Computed values

[PET-OMAD-S (machine-learned potential)] ordered AlP0.5As0.5 in P3m1, using the Ga2PAs cell parameters: elastic stiffness coefficient c44 = 31.33 GPa, Poisson's ratio (Hill) = 0.294, vL (polycrystal) = 6.489 km/s, transverse sound velocity vt of the polycrystalline aggregate = 3.508 km/s, Debye temperature (elastic) = 420.1 K
[PBE0] ZrSiC2 in P63mc, (0001) in-plane biaxial strain of -3%: computed minimum vertical band gap = 2.183 eV
[HSE06@PBE] KGeI3 in Pm-3m: computed electronic band gap = 0.69 eV
[DFT-r2SCAN] SnO2 in R32 (remark: doubtful: it includes the strain energy of another functional's geometry): formation energy from the elements = -1.39 eV/atom; vs expt.: SnO2 (tetragonal, P42/mnm): formation enthalpy -580.7 kJ/mol (298 K)
[rigid-ion Morse (force field)] MgTiO3 in Pm-3m: mean atomic volume = 11.1 Å^3/atom; vs expt.: MgTiO3 (R-3): volume 10.25 Å³/atom (diffraction)
[PBEsol0] InGaAl2Sb4 in P3m1, ordered P3m1 structure with 10% unlike-atom pairs (remark: doubtful: it includes the strain energy of another functional's geometry): total energy with respect to the P3m1 configuration with 20% unlike-atom pairs = -1.264 meV atom⁻¹
[DFT-PBE] Rb4SnO4 in P-1, +3% [100] uniaxial strain: length of lattice vector a = 7.118 Å, b lattice parameter = 7.118 Å, c lattice constant = 9.927 Å, theoretical density = 4.051 g/cm3, average nearest-neighbour interatomic distance = 2.357 Å, min. Rb–1NN distance = 2.773 Å; vs expt.: Rb4SnO4 (P-1): a = 6.773, b = 6.776, c = 10.122 Å (diffraction, on the paper's own axes)
[DFT-PBE] KBBF (KBe2BO3F2), (0001) in-plane biaxial strain of -2.25%: computed minimum vertical band gap = 5.933 eV; vs expt.: unstrained KBe2BO3F2 (R32): optical gap 8.45 eV (UV absorption edge)
[SevenNet-0+D3(BJ) (machine-learned potential)] Li3SrInTe4 in P-43m: vL (polycrystal) = 2.990 km/s, transverse sound velocity vt of the polycrystalline aggregate = 1.428 km/s, Debye temperature (elastic) = 149.4 K
[DFT-HSE06] Cu2FeTiSe4 in I-42m: computed electronic band gap = 1.57 eV
[PBE+D3] As2Br2ClI3, sheet (remark: doubtful): conduction band minimum below the vacuum level = 3.98 eV
[PW91] IrRhAl in P3m1 (remark: doubtful: it includes the strain energy of another functional's geometry): formation energy from the elements = -0.46 eV/atom